Simulation summary

GaAl2As3 (I-4m2, no. 119), at 2 GPa
functional: r²SCAN
lowest zone-center optical phonon frequency (negative if imaginary): 87.88 cm⁻¹
average κL at room temperature: 48.27 W/m-K
phonon thermal conductivity κph in the plane normal to c at room temperature: 52.54 W/m-K
orientation-averaged phonon thermal conductivity at room temperature for isotopically pure material: 48.87 W/m-K

sodium bromide (P42/mnm, no. 136)
functional: AM05
cell volume per atom: 38.1 Å³/atom
experiment: NaBr (Fm-3m): volume = 26.65 Å³/atom (305 K, diffraction)

TiAgSn (P63/mmc)
functional: r²SCAN+SOC
cell volume per atom: 18.8 Å³/atom

PtCd5 (P-62m, no. 189)
functional: r²SCAN
intrinsic resistivity at 300 K: 8.8 μΩ·cm

Nb2Pd (I4/mcm), -1.6% biaxial strain in the (001) plane
functional: HSE
remark: without LO-TO splitting
top zone-centre optical mode: 305 cm⁻¹

Fe2Co (I4/mmm, no. 139), at 8 GPa
functional: HSE
calculated band gap Eg: 0.00 eV

Cs2LaBiS4 (P2/m, no. 10), on the lattice of Rb2LaBiS4
functional: HSE
calculated band gap Eg: 2.49 eV

Lu6WO12 (R-3)
functional: r²SCAN
maximum phonon frequency at Γ (simulation cell): 806.0 cm⁻¹

In2AlP2As (Cm, no. 8)
functional: r²SCAN
electron effective mass m*: 0.10 m₀

Al4N2PAs (I-42m, no. 121)
functional: r²SCAN
lowest zone-center optical phonon frequency (negative if imaginary): 177.8 cm⁻¹

HfTaNb4N6 (P-6m2, no. 187)
functional: HSE
DOS within ~0.4 eV of EF: 0.165 states/eV per atom

Zr2TiSiO8 (C222, no. 21)
functional: r²SCAN
remark: doubtful
hole effective mass (harmonic mean over directions): 2.992 m₀